With PBE, we obtain for the (001) surface of tetragonal Si₂W (I4/mmm, tetragonal) (slab thickness = 3.9 Å) a DOS within ~0.2 eV of EF of 1.116 states/eV per atom.
With PBE, we obtain for ordered Ge₀.₁₈₇₅Si₀.₈₁₂₅ (Cm, monoclinic) a cell parameter a of 12.95 angstrom, a lattice parameter b of 3.909 angstrom and a lattice constant c of 13.53 angstrom.
Calculations on F substituting for O (site 3 of 3) in Ba3Zr2O7 (I4/mmm) (1 in 14) with r2SCAN yield a cell parameter a of 4.210 angstrom, a lattice constant c of 21.92 angstrom, an average distance from the dopant site to its nearest neighbor of 2.339 angstrom and a ΔV_atom/V_atom of 0.540 %.
Calculations on the (110) surface of HfSiO4 (I41/amd) (7.0 Å film) with PBE yield a CBM depth below vacuum of 3.62 eV.
In the lab, bulk As2In3P (alloy, F-43m) shows a band gap of 0.7 eV (0 K, transmission edge and photoluminescence). Calculations on the (010) surface of As₂In₃P (Imm2, orthorhombic) (slab thickness = 12.7 Å) with HSE06 yield a calculated electronic band gap of 1.59 eV.
With r²SCAN+D3(BJ), we obtain for a sheet of ordered MoS₁.₅Se₀.₅ (Pm, monoclinic) (4L) (remark: doubtful) an E_vac − E_VBM of 5.91 eV.
As measured, AlN (P63mc) has an ionisation energy of 9.5 eV (air-exposed epitaxial film, unchanged after sputter and anneal, synchrotron ARUPS). Calculations on the (001) surface of B1 AlN (slab thickness = 14.2 Å) with r2SCAN yield an E_vac − E_VBM of 4.89 eV.
Calculations on a neutral In-on-Al antisite (site 2 of 2) in InGaAlAs3 (Cm) (36-atom cell, from the pure elements) with BLYP (remark: doubtful: it includes the strain energy of another functional's geometry) yield a defect formation energy of 1.65 eV.
With PW91, we obtain for P substituting for O in CaAg2GeO4 (I-42m) (1 in 16) (remark: doubtful) a total spin moment ms of the cell of 0.333 μ_B and a largest atomic spin magnetic moment of 0.110 μ_B.
With PBEsol+U, we obtain for Sr2TiZrO6 (P4/mcc) (remark: doubtful) a hole conductivity effective mass (directional harmonic mean) of 2.057 m₀.
With PBEsol, we obtain for Br₃ClH₈Li₄O₄ (Pm, monoclinic) a cell parameter a of 5.527 angstrom, a lattice parameter b of 7.697 angstrom, a lattice constant c of 5.578 angstrom and an interaxial angle β in the conventional cell of 91.05 deg.
With PBEsol, we obtain for the (110) surface of AgAlCoPt (F4̄3m, cubic) (slab thickness = 4.3 Å) (remark: doubtful) a net spin moment of 0.35 μB per atom.